Simulation summary

Formula & Symmetry & System & Method & Remark & Result & lab value \\
\hline
rutile-type NiF₂ & - & neutral Ni vacancy defect, 24-site supercell & DFT-PBEsol & - & mean outward shift of the defect site's first shell of neighbours 0.127 Å; largest shift of a host atom 0.155 Å & - \\
MoPt2-type VPt2 & Immm & (001) surface, 8.4 Å film & DFT-r2SCAN & - & work function 5.20 eV & - \\
intermetallic RuRh(112̄0) surface & R3̄m, rhombohedral & 6.7 Å thick film & PW91 & - & work function 4.42 eV & - \\
zincblende SiGe & F4̄3m, cubic & Ga substitutional on Si, 1/16 substitution & DFT-PBEsol & doubtful: the k-points may have missed a band edge, or a crossing of bands & calculated widest gap near the Fermi level 0.584 eV; calculated gap between filled and empty levels 0.000 eV & Si0.5Ge0.5 (alloy, amorphous): optical gap = 1.45 eV (film, hydrogenated a-Si,Ge:H, about 50 at.% Ge, glow discharge, Tauc plot) \\
tetragonal rutile SnO₂(100) surface & - & 9.5 Å thick film & DFT (LDA) & - & electron affinity 6.78 eV & SnO2 (P42/mnm): electron affinity = 4.8 eV \\
gallium aluminum oxide (GaAlO₃) & Cm, monoclinic & Cd substitutional on Ga (4-fold site), 1/6 substitution & DFT-PBEsol & - & net spin moment of the cell 1 μB; largest spin moment on one atom 0.186 μB & - \\
SiGeC2 & - & sheet & DFT (LDA) & - & electron affinity 2.70 eV & - \\
Hf1 Se1 Te1 & P3m1, trigonal & - & DFT-PBEsol & - & density of states within about 0.2 eV of the Fermi level 0.233 states/eV per atom; mean Fermi velocity 4.277 10⁵ m/s & - \\
theta-Al₂O₃(100) surface & - & 5.8 Å thick film & revPBE & - & ionization energy 6.85 eV & - \\
C54 TiSi2 & Fddd & (001) surface, 4.2 Å film & DFT-PBEsol & - & mean distance to the nearest neighbour 2.473 Å; distance between the film's outermost nuclei 2.207 Å; shortest distance between two atoms 2.445 Å & - \\
tantalum niobium nitride (TaNb₃N₄) & P6̄m2, hexagonal & - & DFT-PBEsol & - & bulk modulus 348 GPa & - \\
intermetallic Ir₃Pt & Pmmn, orthorhombic & Au substitutional on Pt, 25% Au substitution & revPBE & - & density of states within about 0.4 eV of the Fermi level 1.082 states/eV per atom & - \\
CdI2-type HfS₂ & - & two-dimensional crystal, 1 monolayer & PBE+rVV10L & - & ionization energy 6.39 eV & - \\
tin germanide (Sn₄Ge₃) & C2/m, monoclinic & (001) surface plane, 6.1 Å thick film & DFT-PBE & doubtful: it includes the strain energy of another functional's geometry & surface energy 0.25 J/m2 & - \\
indium gallium aluminum antimonide (In₂Ga₂AlSb₅) & R3m, rhombohedral & (112̄0) surface plane, 9.0 Å thick film & DFT-r2SCAN & - & surface energy 0.47 J/m2 & - \\
gallium aluminum phosphide (GaAl₆P₇) & Cm, monoclinic & neutral P vacancy defect (site 1 of 7), 42-site supercell & DFT-r2SCAN & - & mean outward shift of the defect site's first shell of neighbours -0.183 Å; largest shift of a host atom 0.386 Å & - \\
hexagonal ZnTe(112̄0) surface & P6₃mc, hexagonal & 8.7 Å thick film & DFT (LDA) & - & electron affinity 3.70 eV & ZnTe (F-43m): electron affinity = 3.5 eV (300 K) \\
Ga3 In1 S2 Te2 & P3m1, trigonal & neutral Ga-on-Te antisite defect (site 2 of 2), relative to the pure elements, supercell of 32 atoms & PBE+D3(BJ) & doubtful & defect formation energy 1.90 eV & - \\
hafnium zinc silicide (Hf₄ZnSi) & I422, tetragonal & - & DFT-PBE & - & volume 19.3 Å³/atom & - \\
zirconium titanium nitride (ZrTiN₂) & R3̄m, rhombohedral & (112̄0) surface plane, 6.2 Å thick film & DFT-PBEsol & - & work function 2.96 eV & - \\
L12 AgPt₃(111) surface & - & 9.1 Å thick film & EAM (force field) & - & surface energy 1.86 J/m2 & - \\
barium silver titanium sulfide (BaAg₂TiS₄) & I222, orthorhombic & neutral Ba vacancy defect, relative to the pure elements, supercell of 32 atoms & DFT (LDA) & - & defect formation energy 5.96 eV & - \\
Ge1 O4 Sn1(010) surface & Cmmm, orthorhombic & 10.0 Å thick film & r²SCAN+rVV10 & doubtful: it includes the strain energy of another functional's geometry & surface energy 1.60 J/m2 & - \\
strontium hafnium tin oxide (Sr₂HfSnO₆) & I4/m, tetragonal & - & HSE06@PBE & - & calculated smallest direct gap 6.007 eV & - \\
anti-CdI2-type Ag₂O & - & Hg substitutional on Ag, 1/18 substitution & DFT-r2SCAN & - & density of states within about 0.4 eV of the Fermi level 0.497 states/eV per atom & - \\
barium zirconium titanium oxide (Ba₂ZrTiO₆) & P4/mmm, tetragonal & - & MACE-MPA-0+D3(BJ) (machine-learned potential) & - & energy of formation -3.38 eV/atom & - \\
niobium sulfide (Nb₂S₅) & C2, monoclinic & (100) surface plane, 15.6 Å thick film & DFT-r2SCAN & - & surface energy 0.23 J/m2 & - \\
Ge5 N8 Si1 & Pm, monoclinic & - & DFT-PBE & - & calculated widest gap near the Fermi level 2.228 eV; calculated gap between filled and empty levels 2.228 eV & - \\
rutile TiO₂(110) surface & - & 9.7 Å thick film & PBE+U & - & calculated smallest direct gap 1.753 eV & bulk TiO2 (rutile, P42/mnm): smallest direct gap = 3.2 eV \\
B-Ta₂O₅(001) surface & - & 5.4 Å thick film & DFT-PBEsol & - & calculated smallest direct gap 2.700 eV & bulk Ta2O5 (Amm2): band gap = 4.0 eV (powder, diffuse reflectance) \\
bismuth indium sulfide (BiInS₃) & P2₁/m, monoclinic & (010) surface plane, 5.8 Å thick film & HSE06@PBE & - & calculated smallest direct gap 1.960 eV & BiInS3 (Pnma): band gap = 1.3 eV (film, 500 nm, optical absorption) \\
ScAlN2 & P3m1 & (11-20) surface, 5.0 Å film & DFT-PBE & - & mean distance to the nearest neighbour 1.901 Å; distance between the film's outermost nuclei 3.484 Å; shortest distance between two atoms 1.820 Å & - \\